γ-Si3N4 (space group Fd-3m) by LAK => sound velocity, longitudinal 13.1 km s⁻¹, transverse acoustic velocity 8.31 km s⁻¹, Debye temperature TD 1330 K [observed: longitudinal speed of sound 12.55 km/s (cubic spinel (gamma), ceramic, Brillouin scattering), transverse speed of sound 7.84 km/s (cubic spinel (gamma), ceramic, Brillouin scattering); Si3N4 (phase not stated): Debye temperature 1248 K]
Dy-211 (BaDy2CuO5) by r²SCAN+rVV10 (remark: 4f moments left out) => μ_spin(Cu) 0.63 Bohr magnetons
orthorhombic LaInO3 by B3LYP => E_form -2.71 eV per atom
Sr4V2O4(Se2O5)(SeO3)4 (space group Fdd2) by B3LYP => calculated minimum direct band gap 4.46 eV [observed: band gap 2.66 eV (powder, UV-vis diffuse reflectance)]